HSE06+BSE predicts that HgMoO4 (C2/c) has a lowest direct exciton binding energy of 0.614 eV and a refractive index at 589 nm including excitonic effects of 2.388.

DFT (r2SCAN) gives CaCuGa₂Ge (I4mm) a formation energy of -0.4 eV/atom.

r2SCAN+D3(BJ) gives skippenite (Bi₂Se₂Te) (+2.4% shear deformation between [11̄00] and [112̄0]) a ΔE vs. the undeformed cell of 1.524 meV per atom and a shearing stress (τ) of 0.659 GPa.

In experiments on BaO2 (I4/mmm), the volume is 16.52 Å³/atom (diffraction). DFT (r2SCAN) predicts that BaO₂ (Immm) has a volume of 18 Å³ per atom.